First-principles data

| Compound | Symmetry | System | Functional | Result | measured |
|---|---|---|---|---|---|
| MgAl₂O₄ spinel | - | under uniaxial strain of +1% in the [110] direction | DFT-PBEsol | lowest ω_opt(Γ) (< 0 if imaginary) 251.0 cm-1; average ε_∞ 3.120; static refractive index n(0) averaged over directions 1.766 | unstrained MgAl2O4 (Fd-3m): electronic permittivity 2.77 (300 K, infrared reflectance); unstrained MgAl2O4 (spinel, Fd-3m): refractive index 1.719 (ceramic, at 546 nm) |
| ScTiP₂ | #166 | P = 20 GPa | DFT-r2SCAN | lowest ω_opt(Γ) (< 0 if imaginary) 255.4 cm-1 | - |
| RbCuCl₂ | #129 | - | DFT-PBEsol | lowest ω_opt(Γ) (< 0 if imaginary) 30.72 cm-1; average ε_∞ 3.586; static refractive index n(0) averaged over directions 1.894 | - |
| YLi4Ag | F-43m | - | HISS | lowest ω_opt(Γ) (< 0 if imaginary) 72.05 cm-1 | - |
| Au₂Cu₃In | #189 | - | PET-MAD-S 1.6 (machine-learned potential) | lowest ω_opt(Γ) (< 0 if imaginary) 69.03 cm-1 | - |
| ordered Ba₀.₅Ca₀.₅Cu₂Si₂ | #65 | keeping the BaCaAu₄Si₄ lattice | DFT-PBEsol | lowest ω_opt(Γ) (< 0 if imaginary) 36.32 cm-1 | - |
| Au₂N₂C₂SO | #6 | - | rVV10 | lowest ω_opt(Γ) (< 0 if imaginary) 46.66 cm-1 | - |
| SrHgSi | P63/mmc | +2.4% uniaxial strain along [0001], other dimensions held | SOGGA | lowest ω_opt(Γ) (< 0 if imaginary) 48.86 cm-1 | - |
| L12 FePd₃ | - | (110) in-plane biaxial strain of +1.5% | DFT-HSE06 | lowest ω_opt(Γ) (< 0 if imaginary) 120.4 cm-1 | - |
| FeRhCoSi | #216 | - | MACE-MPA-0 (machine-learned potential) | lowest ω_opt(Γ) (< 0 if imaginary) 189.0 cm-1 | - |
| ordered Sn₀.₅Ge₁.₅C | #8 | P = 8 GPa | DFT-r2SCAN | lowest ω_opt(Γ) (< 0 if imaginary) 75.61 cm-1 | - |
| delafossite CuAlO₂ | #166 | under uniaxial strain of -0.8% in the [112̄0] direction | DFT-r2SCAN | lowest ω_opt(Γ) (< 0 if imaginary) 157.1 cm-1; average ε_∞ 5.271; static refractive index n(0) averaged over directions 2.296 | unstrained CuAlO2 (R-3m): electronic permittivity 5.1 (single crystal, in the basal plane, fit to refractive-index dispersion from interference fringes) |
| InGa4As4P | Imm2 | - | DFT-PBEsol | lowest ω_opt(Γ) (< 0 if imaginary) 47.66 cm-1; lattice thermal conductivity at room temperature, averaged over x, y and z 16.09 W m-1 K-1; orientation-averaged phonon thermal conductivity at room temperature for isotopically pure material 16.25 W m-1 K-1 | - |
| Sn3S2Se4 | P-3m1 | +4.5% biaxial strain in the (0001) plane | HSE06+D3 | lowest ω_opt(Γ) (< 0 if imaginary) 13.14 cm-1 | - |
| Mg₅CdS₂Se₂Te₂ | #1 | - | DFT-PBEsol | lowest ω_opt(Γ) (< 0 if imaginary) 43.33 cm-1; average ε_∞ 5.295; static refractive index n(0) averaged over directions 2.301 | - |
| Mg₃SnS₄ | #123 | - | DFT-HSE06 | lowest ω_opt(Γ) (< 0 if imaginary) 69.47 cm-1 | - |
| WC-type RuB | - | - | optB88-vdW | lowest ω_opt(Γ) (< 0 if imaginary) 508.9 cm-1 | - |
| YInGe₂O₇ | #5 | - | DFT-PBEsol | lowest ω_opt(Γ) (< 0 if imaginary) 77.04 cm-1; average ε_∞ 3.768; static refractive index n(0) averaged over directions 1.941 | - |
| Al₂B₃N₅ | #44 | (001) in-plane biaxial strain of -2% | DFT-r2SCAN | lowest ω_opt(Γ) (< 0 if imaginary) 246.9 cm-1; lattice thermal conductivity at room temperature, averaged over x, y and z 125.4 W m-1 K-1; orientation-averaged phonon thermal conductivity at room temperature for isotopically pure material 130.8 W m-1 K-1 | - |
| TiCuB | #63 | - | DFT-PBEsol | lowest ω_opt(Γ) (< 0 if imaginary) 186.8 cm-1 | - |
| BiSbSe₂Te | #11 | P = 3 GPa | r²SCAN+D3(BJ) | lowest ω_opt(Γ) (< 0 if imaginary) 41.15 cm-1 | - |
| AlAsO4 | I41md | - | DFT-r2SCAN | lowest ω_opt(Γ) (< 0 if imaginary) 179.0 cm-1; lattice thermal conductivity at room temperature, averaged over x, y and z 27.93 W m-1 K-1; κ_ph(300 K) perpendicular to the c axis 26.34 W m-1 K-1; c-axis component of the lattice thermal conductivity tensor at room temperature 31.11 W m-1 K-1; orientation-averaged phonon thermal conductivity at room temperature for isotopically pure material 27.96 W m-1 K-1 | - |
| CeScSi | #139 | (001) in-plane biaxial strain of -1% | DFT-PBEsol | lowest ω_opt(Γ) (< 0 if imaginary) 64.90 cm-1 | - |
| Al3PSb2 | P3m1 | - | DFT-HSE06 | lowest ω_opt(Γ) (< 0 if imaginary) 50.91 cm-1 | - |